DFT results

compound; space group; theory; volume [Å³ per atom]; measured
orthorhombic Ba8RhAu2Ga; #65; r2SCAN; 48; -
C9H14O3; P-1; r²SCAN+rVV10; 8; -
orthorhombic Ag2Ta3TeS6; #38; r2SCAN; 20; -
NaYb2TaO6; Pmn21; r2SCAN; 13; -
hexagonal YbCuBi; #194; r2SCAN; 24; -
triclinic Ba3Al3N5; #2; r2SCAN; 16; -
rhombohedral InNb4Te4Se4; #160; r²SCAN+rVV10; 26; -
monoclinic Li2Sc2HfS6; #12; r2SCAN; 20; -
monoclinic YTcO4Br; #12; r2SCAN; 18; -
Y6BiP3S2; C2/m; r2SCAN; 24; -
triclinic C6H8BaO10S2; #2; r²SCAN+rVV10; 11; volume = 10.71 Å³/atom (193 K, diffraction)
hexagonal BaAg2Ga; #194; r2SCAN; 27; -
Sc2Pt4GaGe; Amm2; r2SCAN; 17; -
orthorhombic Rb2CuFeSe4; #70; r²SCAN+rVV10; 27; -
La2Pd3Si3; Pmmn; r2SCAN; 20; -
CuTi2(PO4)3; R-3c; r2SCAN; 12; -
monoclinic RbK2ZrF7; #8; r2SCAN; 18; -
orthorhombic Y5ScPd6; #71; r2SCAN; 21; -
hexagonal Y2Pd6As3; #189; r2SCAN; 18; -
CsRbIn2Cl4; P2/m; r²SCAN+rVV10; 35; -
triclinic At4Cl; #1; r²SCAN+rVV10; 49; -
orthorhombic YAu4In; #65; r2SCAN; 20; -
filled skutterudite LaOs4Sb12; -; r2SCAN; 24; -
orthorhombic La5Ga2P; #62; r2SCAN; 30; -
MnGaBrCl4; C2/m; r²SCAN+U+rVV10; 28; -
tetragonal Ba2SnBi4; #139; r²SCAN+rVV10; 36; -
LiY2TaO6; R3; r2SCAN; 13; -
monoclinic Sr2MnO4; #14; r²SCAN+U; 15; Sr2MnO4 (I4/mmm): volume = 12.80 Å³/atom (diffraction)
FrCuSb2S4; C2/c; r²SCAN+rVV10; 28; -
rhombohedral AgSeS; #160; r2SCAN; 23; -
monoclinic Hf2SbSe6; #12; r²SCAN+rVV10; 26; -
orthorhombic SrAg2GeS4; #31; r²SCAN+rVV10; 23; -